At the r2SCAN+D3(BJ) level, monoclinic W3NbS4Te4 (space group Pm) shows a mean atomic volume of 22.5 Å^3/atom.

At the PET-MAD-S 1.6 (machine-learned potential) level, orthorhombic NbW5 (space group Cmmm) (at 6 GPa) shows a mean atomic volume of 15.8 Å^3/atom.

At the PBEsol+D3(BJ) level, cubic AlN (aluminium nitride) (space group Fm-3m) shows a mean atomic volume of 8.2 Å^3/atom. In experiments on AlN (P63mc), the volume is 10.43 Å³/atom (diffraction).

At the vdW-DF2 level, tetragonal BaNiS2 (space group P4/nmm) (-1% uniaxial strain along [110]) shows a mean atomic volume of 23.6 Å^3/atom. As measured, unstrained BaNiS2 (P4/nmm) has a volume of 21.82 Å³/atom (diffraction).

According to WC, cubic Ta (tantalum metal) (space group Im-3m) has a D(E) averaged from about 0.2 eV below to about 0.2 eV above EF of 1.318 states/eV per atom and a Fermi-surface average of vF of 6.083 10⁵ m/s.

According to DFT-PBEsol, trigonal Al3P2As (space group P3m1) (-0.8% biaxial strain in the (0001) plane) has a lattice parameter along the a axis of 3.886 angstrom, a lattice parameter c of 9.640 angstrom, a calculated density of 2.869 g/cm³, a mean nearest-neighbor separation of 2.377 angstrom, a d_min(P–first shell) of 2.368 angstrom and a longest P–neighbour distance in the first coordination sphere of 2.375 angstrom.

At the DFT-HSE06 level, Ge3Si3N8 (space group R-3m) (+1.5% biaxial strain in the (0001) plane) shows a calculated minimum direct band gap of 3.866 eV.

According to DFT-PBE, tetragonal barium titanium oxide (-3.6% biaxial strain in the (001) plane, other dimensions held) (remark: without LO-TO splitting) has a top zone-centre optical mode of 577 cm⁻¹. In the lab, unstrained BaTiO3 (tetragonal perovskite, P4mm) shows a highest zone-centre phonon of 520 cm⁻¹ (powder, 300 K, Raman spectroscopy).

According to PBEsol+D3(BJ), InN (indium(III) nitride) has a mean atomic volume of 15.1 Å^3/atom. Experimentally, it has a volume of 15.39 Å³/atom (diffraction).

According to DFT-PBE, an atomically thin sheet of GaS (gallium monosulfide) (+2.4% biaxial strain in its plane) has an E(ε) − E(0) of 9.114 meV/atom and a mean in-plane stress (σxx + σyy)/2 (negative in compression) of 2.173 N/m.

According to DFT-PBE, orthorhombic ordered TlCl0.25Br0.75 (space group Cmmm) (remark: doubtful) has a conduction-band effective mass of 0.22 m₀.

According to HSE06@PBE, Li2SbNbO6 (space group P4/m) has a calculated minimum direct band gap of 4.177 eV.

At the DFT-r2SCAN level, Rb4Pd3Ni3S8 (space group C2) shows an E_f of -0.89 eV atom⁻¹.

At the DFT-PBE level, Li2GeTeO6 (space group R3) (+1% biaxial strain in the (0001) plane) shows a directionally averaged hole effective mass (harmonic mean) of 2.270 m₀, an E(ε) − E(0) of 1.381 meV/atom and an average in-plane stress (σxx + σyy)/2 (tensile > 0) of 2.614 GPa.

According to WC, AlTaO4 (space group P-4m2) (remark: doubtful: it includes the strain energy of another functional's geometry) has an E_f of -2.90 eV atom⁻¹.

At the PET-OMAD-S (machine-learned potential) level, trigonal AsAl3B2N6 (space group P3m1) (remark: doubtful: it includes the strain energy of another functional's geometry) shows an E_f of -0.71 eV atom⁻¹.